* Mg2AsCl (R3m, No. 160): PET-OMAD-S+D3(BJ) (machine-learned potential) (remark: doubtful: it relaxed to a cell whose proportions differ from the given one's by over 8%) lowest q = 0 optical phonon frequency ν_opt (minus sign if imaginary) 67.24 1/cm
* CoNiAu2Sn4 (C2/m, No. 12), biaxially strained by -4.5% in the (001) plane: r2SCAN DOS within ~0.2 eV of EF 0.423 states/eV per atom, energy difference ΔE with respect to the unstrained lattice 39.58 meV atom⁻¹, half-trace of the in-plane stress tensor (compression negative) -7.338 GPa
* GaInAsSb (Pmm2, No. 25): MACE-MPA-0 (machine-learned potential) (remark: without LO-TO splitting) maximum zone-center phonon frequency (no LO-TO splitting) 212 1/cm
* ordered HgS0.25Se0.75 (Pm, No. 6): PBE (remark: without LO-TO splitting) maximum zone-center phonon frequency (no LO-TO splitting) 227 1/cm
* CdPtH6 (R-3): LDA CBM effective mass 0.36 m_0
* L10 NiPt (P4/mmm, No. 123): LDA total magnetic moment per atom 0.29 Bohr magnetons per atom; vs experimental value: NiPt (disordered, Fm-3m): saturation moment per atom 0.25 μB (disordered, vibrating sample magnetometer)
* CoBN2 (P-3m1), at 8 GPa: rev-vdW-DF2 atomic volume 8.6 A^3/atom
* Na2PbPBr (Cmmm, No. 65): r2SCAN calculated energy band gap 0.00 eV
* In2GaAs3 (P3m1, No. 156): PBEsol shear modulus (VRH average) 29.85 GPa, VRH Young's modulus 76.58 GPa, C11 102.5 GPa, C12 38.04 GPa, C13 33.12 GPa, C33 114.9 GPa
* Ga3PAs2 (I-4m2, No. 119): PBE harmonic average of the effective mass of holes over crystal directions 0.099 m_0, shear modulus (VRH average) 43.95 GPa, VRH Young's modulus 107.8 GPa, C11 131.7 GPa, C12 20.66 GPa
* Tl2VCS (P-6m2, No. 187): LDA total magnetic moment per atom 0.00 Bohr magnetons per atom
* hcp Pt (P63/mmc): PET-MAD-S 1.6 (machine-learned potential) atomic volume 15.5 A^3/atom; vs experimental value: Pt (Fm-3m): volume 15.09 Å³/atom (diffraction)